PET-OMat-S (machine-learned potential) predicts that SnSiC2 in R3m (remark: without LO-TO splitting) has an ω_max(Γ) of 783 cm⁻¹.
GGA-PBEsol gives sulfur (S) in P3221, #154 (remark: without LO-TO splitting) an ω_max(Γ) of 473 cm⁻¹. Experimentally, S (Fddd) has a highest zone-centre phonon of 476.8 cm⁻¹ (vibrational spectroscopy below 20 K).
CHGNet 0.3.0 (machine-learned potential) gives an ultrathin sheet of ordered GeS0.5Se0.5 (uniaxially strained by +4% along a shortest lattice vector) (remark: doubtful: it relaxed to a cell whose proportions differ from the given one's by over 8%; without LO-TO splitting) an ω_max(Γ) of 218 cm⁻¹.
r²SCAN+rVV10 gives Pb2HfTiO6 in P4mm (remark: without LO-TO splitting) an ω_max(Γ) of 789 cm⁻¹.
PET-MAD-S 1.6 (machine-learned potential) gives CsW2N6 in Fd-3m, #227 (remark: without LO-TO splitting) an ω_max(Γ) of 804 cm⁻¹.
MACE-MPA-0 (machine-learned potential) predicts that InCuGa2O4 in P-6m2 (remark: without LO-TO splitting) has an ω_max(Γ) of 670 cm⁻¹.
DFT-LDA predicts that Pb3CGe2 in I-4m2, #119 (remark: without LO-TO splitting) has an ω_max(Γ) of 403 cm⁻¹.
MACE-MPA-0+D3(BJ) (machine-learned potential) gives CdI2-type tin diselenide (ε_[11-20] = +1.5%, uniaxial) (remark: without LO-TO splitting) an ω_max(Γ) of 210 cm⁻¹.